| formula | space group | case | method | remark | result | measured |
|---|---|---|---|---|---|---|
| In2Al2S5O | C2 | (100) surface, 18.1 Å film | HSE06@PBE | - | ionization potential 6.31 eV | - |
| zinc blende SiGe (110) | - | slab thickness 3.9 Å, H-passivated | DFT (PBEsol) | - | surface energy γ relative to the bulk crystal and gas-phase H2 0.245 J m⁻² | - |
| orthorhombic BaSi6N8 | #44 | point defect C_N (site 3 of 3), 1 in every 16 substituted | HSE03 | - | calculated max. energy gap near E_F 1.802 eV; calculated E_LUMO − E_HOMO 1.730 eV; net magnetic moment of the simulation cell (spin only) 1 μ_B; highest spin magnetic moment among all atomic sites 0.356 μ_B | - |
| trigonal HfSSe | #156 | 2D form, 1L | PBE+D3(BJ) | - | cleaving energy 0.41 J m⁻² | - |
| chalcopyrite CuGaSe2 | - | - | DFT (PBEsol) | - | length of lattice vector a 5.580 Å; c 11.06 Å | a = 5.618 Å |
| rhombohedral copper iron titanium oxide CuFeTi2O6 | #146 | point defect Ga_Ti (site 2 of 2), 1 in every 8 substituted | DFT (PBE) | - | calculated E_LUMO − E_HOMO 0.000 eV | - |
| delta1-MoN (11-20) | - | film thickness 7.2 Å | DFT (PBE) | doubtful | density of states at the Fermi level 0.764 states/eV per atom | - |
| tetragonal hafnium tantalum carbide HfTaC2 | #123 | point defect O_C (next to 2 Hf and 4 Ta), 1 in every 16 substituted | DFT-LDA | doubtful: it includes the strain energy of another functional's geometry | substitution energy -3.63 eV | - |
| rock salt ZrN | - | point defect C_N, 1 in every 16 substituted | rVV10 | doubtful | substitution energy 1.40 eV | - |
| Sb4Se3TeS2 | Pm | - | PBE+D3(BJ) | - | average distance d_avg from Te to the 3 nearest atoms 2.964 Å; average distance d_avg from S to the 3 nearest atoms 2.776 Å | - |
| tetragonal Cd2TeS | #115 | - | r2SCAN+D3(BJ) | - | Debye temperature from elastic wave velocities 178.2 K | - |
| fluorite-type CoSi2 (111) | - | film thickness 6.2 Å | DFT-LDA | - | WF 5.34 eV | CoSi2 (Fm-3m): work function = 4.62 eV (polycrystal) |